compound & space group & system & method & remark & result & experiment \\
\hline
Co$_{10}$B$_{4}$CTe & I422 & - & MACE-MPA-0 (machine-learned potential) & - & lowest optical phonon at the zone centre (negative if imaginary) 76.90 cm⁻¹ & - \\
Mo2SSe3 & - & sheet, +2% uniaxial strain along a shortest lattice vector & Stillinger-Weber (force field) & - & energy relative to the unstrained cell 3.700 meV/atom; uniaxial stress, positive in tension 1.903 N/m & - \\
Cu3Au-type Ni$_{3}$Pt & - & - & DFT-PBEsol & - & volume 11.7 Å³ per atom & - \\
Sc$_{3}$Co$_{2}$Ge$_{3}$ & Cmcm & - & DFT-PBEsol & - & volume 15.9 Å³ per atom & volume = 16.76 Å³/atom (diffraction) \\
Ta3Si5 & P4/mmm & - & DFT-PBEsol & - & volume 14.9 Å³ per atom & - \\
La4Y2O9 & C2/m & +1.6% biaxial strain in the (001) plane & DFT-PBE & - & energy relative to the unstrained cell 1.865 meV/atom; mean in-plane stress, positive in tension 1.199 GPa & - \\
Cu2CoSiO4 & I-42m & - & DFT-PBE & doubtful & density of states within about 0.2 eV of the Fermi level 0.146 states/eV per atom; spin polarisation near the Fermi level -86.57 % & - \\
RuNiGe$_{4}$ & R$\bar{3}$m & -1% (10$\bar{1}$0) biaxial strain & DFT-r2SCAN & - & volume 15.9 Å³ per atom & - \\
CdSiN$_{2}$ & P$\bar{6}$m2 & - & PBE+D3(BJ) & doubtful & volume 14.2 Å³ per atom & - \\
WPb$_{2}$ & P6$_{2}$22 & -2% (0001) biaxial strain & DFT-PBEsol & - & density of states within about 0.2 eV of the Fermi level 0.563 states/eV per atom; energy relative to the unstrained cell 8.305 meV/atom; mean in-plane stress, positive in tension -3.376 GPa & - \\
Cs$_{2}$Ca$_{2}$Cl$_{5}$Br & Cmmm & - & rev-vdW-DF2 & - & mean electron effective mass 0.37 electron masses & - \\
double perovskite Ba2FeMoO6 & Fm-3m & - & HSEsol & - & largest spin moment on one atom 3.907 μB & ordered moment = 4.1 μB (for Fe, give or take 0.1, at 10 K, by neutron diffraction, on a powder) \\